DFT results

We ran DFT-r2SCAN on Ag₃ZnAl₂ (Imma) and found that its volume is 16.0 Å³/atom.
We ran DFT-r2SCAN on Ca₂PdAs₂ (C2/m) and found that its volume is 22.4 Å³/atom.
When Sc6Zr2Ag (P-62m) is calculated with DFT-r2SCAN, the volume is 23.3 Å³/atom.
We ran r2SCAN+rVV10 on CsAgCeCl₆ (P3̄1c) and found that its volume is 35.1 Å³/atom.
We ran DFT-r2SCAN on Li5YO4 (P2/m) and found that its volume is 9.7 Å³/atom.
When La3Sc7Ir4 (C2/m) is calculated with DFT-r2SCAN, the volume is 23.2 Å³/atom.
When Cs₂EuF₆ (P3̄m1) is calculated with DFT-r2SCAN, the volume is 20.3 Å³/atom.
We ran DFT-r2SCAN on Li₂NdGdF₈ (I4̄) and found that its volume is 12.7 Å³/atom.
When Rb2Na2HgAs2 (R-3m) is calculated with r2SCAN+rVV10, the volume is 34.9 Å³/atom.
We ran DFT-r2SCAN on BaEuH₂Br₂ (P4mm) and found that its volume is 23.2 Å³/atom.
When Ag₈Au₂Sn (C2/m) is calculated with DFT-r2SCAN, the volume is 17.9 Å³/atom.
We ran r2SCAN+U on Ba₂CuRuO₆ (I4/mmm) and found that its volume is 13.2 Å³/atom.
We ran DFT-r2SCAN on CuAu₁₂Zn₇ (R3̄) and found that its volume is 16.7 Å³/atom.
When VIr₂Pt (P4/mmm) is calculated with DFT-r2SCAN, the volume is 14.1 Å³/atom.
We ran DFT-r2SCAN on SrCo2P4 (I4/mmm) and found that its volume is 16.5 Å³/atom.
We ran r2SCAN+U on Na₃NpF₈ (I4/mmm) and found that its volume is 13.0 Å³/atom.
When C₆H₇NO₃ (P2₁/m) is calculated with r2SCAN+rVV10, the volume is 8.9 Å³/atom. Experimentally, C6H7NO3 (P21/m) has a volume of 9.54 Å³/atom (200 K, diffraction).
When Mn2Ni9As (P4/mmm) is calculated with DFT-r2SCAN, the volume is 11.2 Å³/atom.
We ran DFT-r2SCAN on Li₂MgPd₄Si (R3̄m) and found that its volume is 13.6 Å³/atom.
We ran DFT-r2SCAN on Hf₆AuAs₂ (P6̄2m) and found that its volume is 19.7 Å³/atom.
When HfZrSn (P6̄2m) is calculated with DFT-r2SCAN, the volume is 22.6 Å³/atom.
When Ag₃Ni(PO₄)₂ (C2/m) is calculated with r2SCAN+U, the volume is 11.7 Å³/atom.
We ran r2SCAN+rVV10 on CdGaBrCl₄ (C2/m) and found that its volume is 33.9 Å³/atom.
We ran DFT-r2SCAN on AgRh(PO₄)₂ (P1̄) and found that its volume is 12.1 Å³/atom.
When Ag₃PbCl₈ (Cm) is calculated with r2SCAN+rVV10, the volume is 25.2 Å³/atom.
When SrSnO3 (P4/mbm) is calculated with DFT-r2SCAN, the volume is 13.3 Å³/atom. As measured, SrSnO3 (Pnma) has a volume of 13.07 Å³/atom (diffraction).
We ran DFT-r2SCAN on Pd₄PtCu (P2/m) and found that its volume is 14.5 Å³/atom.
When FrEuBr₃ (Cmcm) is calculated with r2SCAN+rVV10, the volume is 38.1 Å³/atom.
When Mg₂Rh₃Ga (P4/mmm) is calculated with DFT-r2SCAN, the volume is 14.3 Å³/atom.
When HfPtCu4 (F-43m) is calculated with DFT-r2SCAN, the volume is 13.2 Å³/atom.
We ran r2SCAN+rVV10 on C₂H₈N₄O₄Se (P1̄) and found that its volume is 9.3 Å³/atom. When it is measured, the volume is 9.86 Å³/atom (293 K, diffraction).
When Rb2In7Bi (P-4m2) is calculated with DFT-r2SCAN, the volume is 32.3 Å³/atom.